{"compound": "Ti3Nb2BSb3", "space_group": "P63/mcm, no. 193", "method": "r2SCAN meta-GGA", "atomic volume [Å^3/atom]": 17.3}
{"compound": "Ba5O2S3", "space_group": "I4/mmm, no. 139", "method": "r²SCAN+rVV10", "atomic volume [Å^3/atom]": 31.2}
{"compound": "K2As", "space_group": "R-3m, no. 166", "method": "r²SCAN+rVV10", "atomic volume [Å^3/atom]": 32.9}
{"compound": "CdMnWI7", "space_group": "C2/m, no. 12", "method": "r²SCAN+U+rVV10", "atomic volume [Å^3/atom]": 35.8}
{"compound": "BaMgN2H2", "space_group": "I4/mcm, no. 140", "method": "HSE06 hybrid DFT", "atomic volume [Å^3/atom]": 11.9}
{"compound": "Co2Pd2Pt6Si", "space_group": "P4/mmm", "method": "r2SCAN meta-GGA", "atomic volume [Å^3/atom]": 14.8}
{"compound": "Li2MgGeO4", "space_group": "Pmn21, no. 31", "method": "r2SCAN meta-GGA", "atomic volume [Å^3/atom]": 10.7}
{"compound": "FeAlO3", "space_group": "Pna21", "method": "r²SCAN+U", "atomic volume [Å^3/atom]": 9.9, "experiment": "volume = 9.82 Å³/atom (30 K, diffraction)"}
{"compound": "EuRuIrAs2", "space_group": "P4/nmm, no. 129", "method": "r2SCAN meta-GGA", "atomic volume [Å^3/atom]": 19.4}
{"compound": "Sr2GeO4", "space_group": "P21/c, no. 14", "method": "r2SCAN meta-GGA", "atomic volume [Å^3/atom]": 14.9}
{"compound": "LiFe7N2", "space_group": "I4/mmm, no. 139", "method": "r2SCAN meta-GGA", "atomic volume [Å^3/atom]": 10.8}
{"compound": "RbNaAu", "space_group": "P4/nmm, no. 129", "method": "r2SCAN meta-GGA", "atomic volume [Å^3/atom]": 34.0}